Simulation summary

SbSBr (#12), neutral V(Br), 36-atom host supercell; r2SCAN+D3(BJ); computed widest gap near the Fermi level 1.364 eV; computed gap between filled and empty levels 0.000 eV; vs experiment: undoped SbSBr (Pnma): optical gap 2.22 eV (optical absorption)
weberite-type Ag2CoAlF7; HSE06 hybrid DFT; computed widest gap near the Fermi level 3.139 eV; computed gap between filled and empty levels 3.139 eV; largest spin moment on one atom 2.731 μB
ordered Ga0.75Al0.25P0.75As0.25 (#6), Ge(Al), 1 out of 4; HSE06 hybrid DFT; computed widest gap near the Fermi level 1.613 eV; computed gap between filled and empty levels 0.000 eV
LiBa2ReN4 (#11), Pb(Ba) (4-fold site), 1 out of 8; MN15; computed widest gap near the Fermi level 4.166 eV; computed gap between filled and empty levels 4.166 eV
Ca4PAsBr2 (P2/m), I substituting for Br (site 2 of 2), 1 in 8; DD-RSH-CAM; computed widest gap near the Fermi level 2.658 eV; computed gap between filled and empty levels 2.658 eV
In7GaP4As4 (Pmm2); HSE06 hybrid DFT; computed widest gap near the Fermi level 0.899 eV; computed gap between filled and empty levels 0.899 eV
NaBC (#194), Si(B), 1 out of 18; HSE06 hybrid DFT; computed widest gap near the Fermi level 1.388 eV; computed gap between filled and empty levels 0.000 eV
BaCuBiTe3 (#2), neutral Cu(Bi), 36-atom host supercell; HSE06 hybrid DFT; computed widest gap near the Fermi level 1.304 eV; computed gap between filled and empty levels 0.000 eV
AgBC4N4 (#215); B1WC; computed widest gap near the Fermi level 5.877 eV; computed gap between filled and empty levels 5.877 eV
Si35C34O (#143); CAM-B3LYP; computed widest gap near the Fermi level 3.092 eV
BeHgGeSe4 (I-4), Ga substituting for Ge, 1 in 5; MS1; computed widest gap near the Fermi level 1.179 eV; computed gap between filled and empty levels 0.000 eV
BeZnSeTe (#25), neutral Be(Te), 32-atom host supercell; HSE06 hybrid DFT; computed widest gap near the Fermi level 1.681 eV; computed gap between filled and empty levels 1.681 eV
CdSnP2 chalcopyrite; DFT (PBEsol); computed widest gap near the Fermi level 0.352 eV; computed gap between filled and empty levels 0.352 eV; vs experiment: band gap 1.2 eV
CdSiP2 (#122), Bi(Cd), 1 out of 10; PBEsol+D3(BJ) (remark: doubtful: the moment doesn't fit the electron count, so bands are partly filled on this k-mesh); computed widest gap near the Fermi level 0.459 eV; computed gap between filled and empty levels 0.000 eV; vs experiment: undoped CdSiP2 (I-42d): band gap 2.2 eV
VP2O7 (#15); HSE06 hybrid DFT (remark: doubtful); computed widest gap near the Fermi level 4.109 eV
LiSr3Be3B3O9F4 (#160); DSH; computed widest gap near the Fermi level 9.241 eV; computed gap between filled and empty levels 9.241 eV